r2SCAN+D3(BJ) gives a two-dimensional (2D) nanosheet of Sr<sub>2</sub>SeBr<sub>2</sub> (space group R-3m) (1-layer) an ionization energy of 7.0 eV. DFT-LDA predicts that the (001) TiMnO<sub>4</sub> surface (space group P2/c) (7.3 Å thick film) (remark: not the ground state) has an ionization energy of 6.4 eV. mTASK gives a two-dimensional (2D) nanosheet of SiTe<sub>2</sub> (silicon ditelluride) (space group P2<sub>1</sub>/c) (2-layer) an ionization energy of 5.3 eV. HISS predicts that the (010) surface of Ba3SiI2 (space group Fddd) (10.4 Å film) has an ionization energy of 2.8 eV. DFT-LDA predicts that a two-dimensional (2D) nanosheet of PtSSe (space group P-3m1) (2-layer) has an ionization energy of 6.2 eV. HSEsol gives the (100) Na<sub>2</sub>CdSiSe<sub>4</sub> surface (space group I-4) (10.0 Å thick film) an ionization energy of 6.1 eV. TM gives a two-dimensional (2D) nanosheet of WMoS<sub>2</sub>Te<sub>2</sub> (space group Pm) (2-layer) (remark: doubtful) an ionization energy of 5.8 eV. HSE gives the (100) RbMgBi surface (space group P4/nmm) (12.4 Å thick film) an ionization energy of 3.6 eV. HSE gives the (001) surface of Ba2In2O5 (space group C2/m) (17.8 Å film) an ionization energy of 5.7 eV. DFT-LDA predicts that the (010) surface of YHOS (space group P21/m) (3.9 Å film) has an ionization energy of 5.2 eV. r2SCAN+D3(BJ) predicts that a two-dimensional (2D) nanosheet of GaS (gallium(II) sulfide) (space group C2/m) (3-layer) has an ionization energy of 6.0 eV. In the lab, GaS (P63/mmc) shows an ionisation energy of 6.5 eV (ultraviolet photoemission in ultrahigh vacuum). HSE predicts that the (010) PbCd<sub>3</sub>S<sub>4</sub> surface (space group Cm) (10.5 Å thick film) has an ionization energy of 5.7 eV.